First-principles data

r2SCAN gives Ga<sub>2</sub>BP<sub>3</sub> (#36) (+1.5% [010] uniaxial strain, lateral dimensions fixed) a lowest optical phonon at the zone centre (negative if imaginary) of 102.9 cm⁻¹, a mean electronic relative permittivity of 9.778 and a long-wavelength refractive index (mean over directions) of 3.127.

HSE06 predicts that ordered GaP<sub>0.5</sub>As<sub>0.5</sub> (#26) has a calculated smallest direct gap of 1.774 eV. As measured, GaP0.5As0.5 (alloy, F-43m) has a smallest direct gap of 2.04 eV (polycrystal, 1e+17 carriers per cm³, 300 K, electroreflectance).

HSE06 predicts that the cesium calcium phosphide CsCaP (#129) ((001) in-plane biaxial strain of +0.5%) has a calculated band gap of 2.37 eV.

HSE06 gives NiAlP (F-43m) a density of states within about 0.2 eV of the Fermi level of 0.111 states/eV per atom.

LDA predicts that GaBr<sub>2</sub>I (#194) (remark: doubtful: it relaxed to a cell whose proportions differ from the given one's by over 8%) has a formation energy of -0.57 eV/atom.

HSE06 gives LaCoPtAs2 (I-4m2) a net magnetic moment of 0.37 μB/atom.

DD-RSH-CAM predicts that K<sub>4</sub>H<sub>2</sub>ClBr (#10) ((001) in-plane biaxial strain of -1.5%) has a calculated smallest direct gap of 6.741 eV.

r2SCAN predicts that intermetallic NbPd<sub>2</sub> (#71) ((100) in-plane biaxial strain of -3%) (remark: without LO-TO splitting) has a highest zone-center phonon frequency of 221 cm-1.

PBEsol gives the scandium bismuth sulfide Sc<sub>3</sub>Bi<sub>2</sub>S (#12) a density of states within about 0.4 eV of the Fermi level of 0.473 states/eV per atom and a highest zone-centre vibration of the computed cell of 299.0 cm⁻¹.

LDA gives ordered Rb<sub>0.5</sub>Li<sub>0.5</sub>Br (#129) a hole mass (harmonic mean over directions) of 0.727 m_e.

r2SCAN+rVV10 predicts that β-PbO2 (P42/mnm) (+0.75% uniaxial strain along [100]) has a volume of 14.2 Å³/atom. In experiments on unstrained PbO2 (P42/mnm), the volume is 13.88 Å³/atom (diffraction).

r2SCAN predicts that intermetallic La<sub>3</sub>Zn<sub>2</sub>Ga (#123) has a density of states within about 0.4 eV of the Fermi level of 0.880 states/eV per atom.